When spinel Na₂MoO₄ is calculated with r2SCAN0, the lattice constant a is 9.023 Å. As measured, it has a = 9.108 Å (298 K).

When chalcopyrite ZnGeAs2 (space group I-42d) is calculated with PBE0, the lattice constant a is 5.696 Å and the lattice constant c is 11.196 Å. As measured, it has a = 5.672, c = 11.153 Å (chalcopyrite, 298 K).

When Ca₂N (space group No. 166) is calculated with r2SCAN0, the lattice constant a is 3.593 Å and the lattice constant c is 19.386 Å. Measurements on it find a = 3.638 Å (anti-CdCl2 type).

When tetragonal PtS is calculated with DFT-LDA, the lattice constant a is 3.445 Å and the lattice constant c is 6.048 Å. In experiments on PtS (P42/mmc), a = 3.47, c = 6.11 Å (cooperite, tetragonal).

We ran AM05 on FeCr₂O₄ (space group No. 227) and found that its lattice constant a is 8.261 Å. In experiments on it, a = 8.36 Å (chromite, spinel, natural chromite at 0% Al2O3).

We ran RPBE on hcp Hf (space group No. 194) and found that its lattice constant a is 3.233 Å and its lattice constant c is 5.114 Å. In experiments on it, a = 3.2, c = 5.06 Å (hexagonal).

When hashemite (BaCrO₄) is calculated with AM05, the lattice constant a is 9.049 Å, the lattice constant b is 5.574 Å and the lattice constant c is 7.328 Å. In experiments on it, a = 9.103, b = 5.526, c = 7.337 Å (diffraction, on the paper's own axes).

We ran RPBE on sinoite (Si₂ON₂) and found that its lattice constant a is 9.011 Å, its lattice constant b is 5.579 Å and its lattice constant c is 4.925 Å. As measured, Si2ON2 (Cmc21) has a = 8.872, b = 5.492, c = 4.849 Å (diffraction, on the paper's own axes).

We ran r2SCAN+rVV10 on layered perovskite Sr₂RuO₄ (space group No. 139) and found that its lattice constant a is 3.874 Å and its lattice constant c is 12.652 Å. In experiments on it, a = 3.87, c = 12.74 Å (K2NiF4 type).

We ran r2SCANh on pyrite-type NiS₂ and found that its lattice constant a is 5.727 Å. Measurements on it find a = 5.688 Å (powder).

When C15 HfZn₂ is calculated with rVV10, the lattice constant a is 7.371 Å. As measured, it has a = 7.32 Å (experimental value quoted from Drašner and Blažina).

When B2 NiAl (space group No. 221) is calculated with B3LYP, the lattice constant a is 2.891 Å. Measurements on it find a = 2.887 Å (B2 (CsCl type), stoichiometric).

We ran BEEF-vdW on hexagonal FeGe (space group P6/mmm) and found that its lattice constant a is 4.992 Å and its lattice constant c is 4.104 Å. In the lab, it shows a = 4.983, c = 4.049 Å (B35 (CoSn-type) kagome, above CDW transition, single crystal, 150 K, synchrotron single-crystal XRD).

We ran DFT (PBE) on B1 YS and found that its lattice constant a is 5.529 Å. Experimentally, it has a = 5.47 Å (NaCl type, at 1:1 composition, vacancies on both sublattices).

We ran revTPSS on Cu₃PS₄ (space group No. 31) and found that its lattice constant a is 7.209 Å, its lattice constant b is 6.292 Å and its lattice constant c is 6.045 Å. Experiment gives it a = 7.289, b = 6.334, c = 6.083 Å (single crystal, 296 K, single-crystal XRD, on the paper's own axes).

When xenotime TbPO₄ is calculated with RPBE, the lattice constant a is 7.097 Å and the lattice constant c is 6.113 Å. When it is measured, a = 6.94, c = 6.068 Å (tetragonal).